Calculated properties

SevenNet-l3i5 (machine-learned potential) run on InScSe₃ (space group R-3c, No. 167) (remark: without LO-TO splitting) finished: top zone-centre optical mode = 225 cm^-1
DFT-PBEsol run on NaSn3 (space group Pm-3m) (remark: without LO-TO splitting) finished: top zone-centre optical mode = 173 cm^-1
MACE-MPA-0 (machine-learned potential) run on Ba₃SrHf₂O₈ (space group Amm2, No. 38) (remark: without LO-TO splitting) finished: top zone-centre optical mode = 758 cm^-1
SevenNet-0 (machine-learned potential) run on Ca3In2Bi4 (space group Pnnm) (remark: without LO-TO splitting) finished: top zone-centre optical mode = 130 cm^-1
PET-OMAD-S (machine-learned potential) run on CsCl-type RuAl (remark: without LO-TO splitting) finished: top zone-centre optical mode = 317 cm^-1
PET-OMat-S+D3(BJ) (machine-learned potential) run on Cd2AsI (space group R3m) (remark: without LO-TO splitting) finished: top zone-centre optical mode = 207 cm^-1
PBE+D3(BJ) run on TiS2 (space group P-3m1), +3% biaxial strain in the (0001) plane, other dimensions held (remark: without LO-TO splitting) finished: top zone-centre optical mode = 353 cm^-1
PBE+D3(BJ) run on B2 AuZn (space group Pm-3m) (remark: without LO-TO splitting) finished: top zone-centre optical mode = 159 cm^-1
DFT-PBE run on In₃ClBr₂ (space group P-6m2, No. 187) (remark: without LO-TO splitting) finished: top zone-centre optical mode = 131 cm^-1
EAM (force field) run on B2 CoFe (space group Pm-3m, No. 221) (remark: without LO-TO splitting) finished: top zone-centre optical mode = 288 cm^-1
PET-OMat-S (machine-learned potential) run on AuCuV2Te4 (space group P-6m2) (remark: without LO-TO splitting) finished: top zone-centre optical mode = 262 cm^-1
DFT-PBEsol run on InAlPSb (space group Pmm2, No. 25), uniaxially strained by +1.2% along [001] (remark: without LO-TO splitting) finished: top zone-centre optical mode = 365 cm^-1
MACE-MPA-0 (machine-learned potential) run on PbHgTe₂ (space group P-4m2, No. 115) (remark: without LO-TO splitting) finished: top zone-centre optical mode = 98 cm^-1
EAM (force field) run on hcp Ag (space group P6₃/mmc, No. 194), (0001) plane strained biaxially by +1.5% (remark: without LO-TO splitting) finished: top zone-centre optical mode = 172 cm^-1
DFT-PBEsol run on Pb₃Si₅ (space group Amm2, No. 38) (remark: without LO-TO splitting) finished: top zone-centre optical mode = 450 cm^-1
Vashishta (force field) run on alpha-quartz SiO₂, 20 GPa (remark: without LO-TO splitting) finished: top zone-centre optical mode = 816 cm^-1 [observed: SiO2 (P3221) at ambient pressure: highest zone-centre phonon 1157 cm⁻¹ (1.5 K, infrared reflectivity fit)]
SevenNet-0 (machine-learned potential) run on hcp Fe (remark: without LO-TO splitting) finished: top zone-centre optical mode = 218 cm^-1
DFT-PBEsol run on PtNiSi (space group F-43m) (remark: without LO-TO splitting) finished: top zone-centre optical mode = 281 cm^-1
PBE+D3(BJ) run on TiSnS₄ (space group P-3m1, No. 164), under biaxial strain of +2.4% in the (0001) plane, other dimensions fixed (remark: without LO-TO splitting) finished: top zone-centre optical mode = 355 cm^-1
vdW-DF-cx run on LuCu₂Tl (space group Fm-3m, No. 225) (remark: without LO-TO splitting) finished: top zone-centre optical mode = 172 cm^-1
PET-OMat-S+D3(BJ) (machine-learned potential) run on Se (space group P3₁21, No. 152) (remark: without LO-TO splitting) finished: top zone-centre optical mode = 207 cm^-1 [observed: highest zone-centre phonon 233 cm⁻¹ (trigonal, vibrational spectroscopy)]
MACE-MPA-0 (machine-learned potential) run on Cd2AsBr (space group R3m) (remark: without LO-TO splitting) finished: top zone-centre optical mode = 205 cm^-1
DFT-PBEsol run on LaGa₂ (space group P6/mmm, No. 191), (0001) plane strained biaxially by -0.75% (remark: without LO-TO splitting) finished: top zone-centre optical mode = 257 cm^-1
DFT-r2SCAN run on SbAlNP (space group P3m1, No. 156) (remark: without LO-TO splitting) finished: top zone-centre optical mode = 595 cm^-1
DFT-PBEsol run on anatase-type SnO₂ (remark: without LO-TO splitting) finished: top zone-centre optical mode = 724 cm^-1 [observed: SnO2 (rutile, P42/mnm): highest zone-centre phonon 776 cm⁻¹ (B2g Raman)]
DFT-PBEsol run on MgZn₂O₃ (space group I-4m2, No. 119), (100) plane strained biaxially by -0.5% (remark: without LO-TO splitting) finished: top zone-centre optical mode = 581 cm^-1
DFT-r2SCAN run on TaTe₂, atomically thin sheet (remark: without LO-TO splitting) finished: top zone-centre optical mode = 217 cm^-1
DFT-PBEsol run on fluorite-type Al2Cu (space group Fm-3m), -3% biaxial strain in the (001) plane (remark: without LO-TO splitting) finished: top zone-centre optical mode = 331 cm^-1
PBE+D3(BJ) run on As₂Se₃ (space group C2/m, No. 12), (100) plane strained biaxially by -2% (remark: without LO-TO splitting) finished: top zone-centre optical mode = 247 cm^-1
DFT-r2SCAN run on Sn₃CO₈ (space group C2, No. 5) (remark: without LO-TO splitting) finished: top zone-centre optical mode = 1200 cm^-1
DFT-PBEsol run on KAg₂PS₄ (space group I-42m, No. 121), (100) plane strained biaxially by +3% (remark: without LO-TO splitting) finished: top zone-centre optical mode = 510 cm^-1
PET-OMat-S (machine-learned potential) run on In₂GaP₂Sb (space group Imm2, No. 44), fixed In₂GaAs₂Sb cell (remark: without LO-TO splitting) finished: top zone-centre optical mode = 290 cm^-1